DFT results

CaAl2Si2-type BaCd2As2 (P-3m1), on the lattice of BaMg2As2 by HSE06@PBE => calculated direct gap E_g,dir 0.973 eV [measured: unstrained BaCd2As2 (P-3m1): band gap = 0.73 eV (powder, photoluminescence)]
TiTa2C3 (I4/mmm) by RPBE => cell volume per atom 11.1 Å³/atom
trigonal CSi₂ (P3m1, No. 156) by GFN1-xTB (tight binding) => cell volume per atom 14.3 Å³/atom
rhombohedral BeK₄P₂ (R3̄m, No. 166) by PBEsol => calculated direct gap E_g,dir 1.222 eV